First-principles data

Within HSEsol, VCo3 (P63/mmc) is found to have a net magnetic moment μ of 0.6 Bohr magnetons per atom.
Within optB88-vdW, Li3N (P6/mmm) is found to have an average volume per atom of 11 Å³ per atom. In the lab, it shows a volume of 11.36 Å³/atom (diffraction).
Within AM05, ferroselite (FeSe2) is found to have a bulk modulus B_0 of 138 GPa. In the lab, it shows a bulk modulus of 121.6 GPa (marcasite type (ferroselite), single crystal, 298 K, second-order Birch-Murnaghan fit to 46 GPa, X-ray diffraction under pressure).
Within r2SCAN+D4, Cs2CdGe3S8 (P212121, No. 19) is found to have a unit-cell edge length a of 7.454 angstrom, a unit cell dimension b of 12.565 angstrom and a cell parameter along the c axis of 17.155 angstrom. In experiments on Cs2CdGe3S8 (P212121), a = 7.419, b = 12.51, c = 17.084 Å (293 K, diffraction, on the paper's own axes).
Within rev-vdW-DF2, sillenite-type Bi12SiO20 is found to have an effective isotropic shear modulus μ of 33.2 GPa, an aggregate Young's modulus of 84.3 GPa, a Poisson's ratio of a randomly oriented polycrystal of 0.271, an elastic stiffness c11 of 125 GPa, an elastic stiffness c12 of 29.3 GPa and an elastic stiffness c13 of 29.3 GPa. Experimentally, it has a shear modulus of 33 GPa, a Young's modulus of 84 GPa, a Poisson's ratio of 0.28, a C11 of 129.8 GPa and a C12 of 30.2 GPa.
Within PET-OMat, Reuss's bound at 300 K, on a structure that the potential relaxed and DFT didn't, skutterudite CoAs3 is found to have a bulk modulus B_0 of 109 GPa. Experimentally, CoAs3 (Im-3) has a bulk modulus of 101 GPa (skutterudite).
Within HSEsol, nantokite (CuCl) (remark: of the electrons alone, at long wavelengths) is found to have a refraction index of 1.97 and an optical birefringence of 0.000. In experiments on it, the refractive index is 2.019 (at 488 nm).
Pb5(PO4)3Cl (P63/m) was studied in RPBE, where its average volume per atom equals 17 Å³ per atom. In experiments on it, the volume is 15.14 Å³/atom (diffraction).